DFT results

Formula, Symmetry, System, Method, Volume per atom [Å3/atom], lab value
Rb2ZnGeSe4, I-42m, -3% biaxial strain in the (100) plane, r²SCAN+rVV10, 26, -
Hg2Cd2SSeTe2, Cmm2, -, optB88-vdW, 33, -
BeTe, F-43m, -, LDA, 21, -
MgSc2Cd, P4/mmm, -, PBEsol, 22, -
MoNbSe3Te, P3m1, -, rVV10, 23, -
beta-SiC, -, +1.5% biaxial strain in the (110) plane, Tersoff (force field), 10, unstrained SiC (F-43m): volume = 10.35 Å³/atom (diffraction)
HfZrTiS6, P312, -, HSE06+D3(BJ), 20, -
CoNbSi, F-43m, +1.5% uniaxial strain along [111], PBEsol, 15, -
CaSc2Pt3, P4/mmm, -, r²SCAN, 19, -
Cu2InNi, I-4m2, -, MACE-MPA-0 (machine-learned potential), 14, -
AlGa2NP2, Imm2, -, N12, 16, -
Zn3Be3Se5Te, P3m1, -, r²SCAN-L, 21, -
Bi2Ca2Sr2S, I4/mmm, -4.5% uniaxial strain along [001], HSE06, 33, -
InS, Pnnm, -, r²SCAN50, 25, volume = 23.29 Å³/atom (diffraction)
Rh3Y2Si, R-3m, -, r²SCAN, 17, -
EuC2, I4/mmm, -, mBEEF, 17, "EuC2 (C2/c): volume = 18.70 Å³/atom (298 K, diffraction)"
ordered Si0.5Ge0.125Sn0.375, Pmm2, -, HSE06, 25, -
TaY3N4, Cmmm, -, optB88-vdW, 13, -
In2PtIrMg4, P-6m2, -, SCAN+rVV10, 19, -
PbSnGe3Si3, Pm, +2% biaxial strain in the (001) plane, PBEsol, 26, -
Ru, -, -, r²SCAN, 14, volume = 13.57 Å³/atom (diffraction)
SnPd5, C2/m, +3% biaxial strain in the (010) plane, HSE12s, 16, -
Ga7InSe6S2, P3m1, -, rVV10, 25, -
PdTiGe, F-43m, -1.5% biaxial strain in the (110) plane, PBEsol, 17, "unstrained PdTiGe (P-62m): volume = 15.52 Å³/atom (293 K, diffraction)"